First-principles data

β-PbO (Pbcm) (+1% biaxial strain in the (100) plane, other dimensions held) was studied in r2SCAN+rVV10 (remark: without LO-TO splitting), where its highest optical phonon frequency at Γ equals 446 cm⁻¹.

Within DFT-r2SCAN, PbGe2Si2 (R3m, #160) (lattice parameters set to SnGe2Si2 values) is found to have a lowest ω_opt(Γ) (< 0 if imaginary) of 32.10 cm⁻¹.

CrLi8 (I4/mmm, #139) (lattice parameters set to CrAu8 values) was studied in DFT-r2SCAN (remark: without LO-TO splitting), where its highest optical phonon frequency at Γ equals 378 cm⁻¹.

LaZrCo2Pb2 (P-3m1) was studied in DFT (LDA), where its density of states within about 0.2 eV of the Fermi energy equals 0.622 states/eV per atom.

A15 tungsten (+1.5% (001) biaxial strain, out-of-plane dimension fixed) was studied in GFN1-xTB (tight binding), where its lowest ω_opt(Γ) (< 0 if imaginary) equals 28.78 cm⁻¹.

CdZn5Te6 (R3m, #160) was studied in r2SCAN+rVV10, where its heat of formation equals -0.5 eV/atom.

Within WC, ordered Sc0.75Al0.25N (Pm-3m, #221) (pressure: 20 GPa) is found to have a volume of 10 Å3/atom.

Ti2Ag (I4/mmm) (+2% uniaxial strain along [100], other dimensions held) was studied in DFT-HSE06, where its density of states within about 0.2 eV of the Fermi energy equals 0.379 states/eV per atom, its Fermi-surface average of vF equals 5.265 10⁵ m/s, its E_strain equals 4.905 meV/atom and its σ (uniaxial, tension positive) equals 4.346 GPa.

Within DFT-PBEsol, lithium fluoride (LiF) (+1.6% (110) biaxial strain) is found to have an E_strain of 1.391 meV/atom and a mean in-plane stress σ∥ (positive = tensile) of 2.571 GPa.

Within WC, La3HfSc2Ga6 (Cmmm) is found to have a density of states within about 0.4 eV of the Fermi energy of 0.696 states/eV per atom.

Within DFT-PBEsol, LiSeSbS (Pm, #6) ([001]–[010] shear strain: +4.5%) is found to have an E_strain of 0.741 meV/atom and a shear stress of 0.320 GPa.

Zr2Cu4ZnAl (P-3m1, #164) was studied in DFT-PBEsol, where its K0 equals 140 GPa.

Within MS2, Cd3GeN (Pm-3m, #221) is found to have a volume of 19 Å3/atom.

Within DFT-PBEsol, TaRuP (F-43m, #216) is found to have a conduction-band effective mass of 0.29 m0.

MgZnGeO4 (Imma, #74) was studied in DFT-PBEsol, where its hole effective mass mh* harmonically averaged over directions equals 0.865 m0, its G_VRH equals 80.66 GPa, its modulus of elasticity (Hill average) equals 207.8 GPa, its isotropic Poisson ratio (VRH) equals 0.288 and its polycrystalline longitudinal sound velocity equals 7.224 km/s.

Within PBEsol+DMFT, Ti2Sn3S10 (P-3m1, #164) (lattice parameters set to Hf2Sn3S10 values) is found to have a maximum dynamically screened moment of a d shell in the paramagnetic state of 0.000 μ_B and a maximum equal-time d-shell moment of 1.407 μ_B.

CuAl3As2Se2 (P-4m2) was studied in SevenNet-0 (machine-learned potential), where its lowest ω_opt(Γ) (< 0 if imaginary) equals 56.09 cm⁻¹.

Within WC, ScRh2NiB (P4/mmm, #123) is found to have a density of states within about 0.2 eV of the Fermi energy of 0.065 states/eV per atom.

AgGe2SiP4 (Fmm2, #42) was studied in SOGGA, where its volume equals 20 Å3/atom.

BaMnN3 (Cmcm, #63) was studied in MS-PBEl, where its volume equals 15 Å3/atom.

Within r2SCAN+SOC, barium orthovanadate (Ba3V2O8) (R-3m, #166) (pressure: 12 GPa) is found to have a volume of 14 Å3/atom. In experiments on Ba3V2O8 (R-3m) at ambient pressure, the volume is 15.70 Å³/atom (diffraction).

Within PBEsol+D3, CdAlB4 (Immm, #71) (lattice parameters set to MgAlB4 values) is found to have a density of states within about 0.2 eV of the Fermi energy of 0.130 states/eV per atom.

MnRh2Al3 (P4/mmm, #123) (lattice parameters set to MnCo2Al3 values) was studied in r2SCAN+SOC, where its density of states within about 0.2 eV of the Fermi energy equals 0.332 states/eV per atom, its maximum site-projected spin moment equals 1.856 μ_B and its largest magnitude of the atomic orbital moment μL equals 0.024 μ_B.

Within WC, Pb3Hf2TiO9 (P3m1) (remark: doubtful: it includes the strain energy of another functional's geometry) is found to have a heat of formation of -2.6 eV/atom.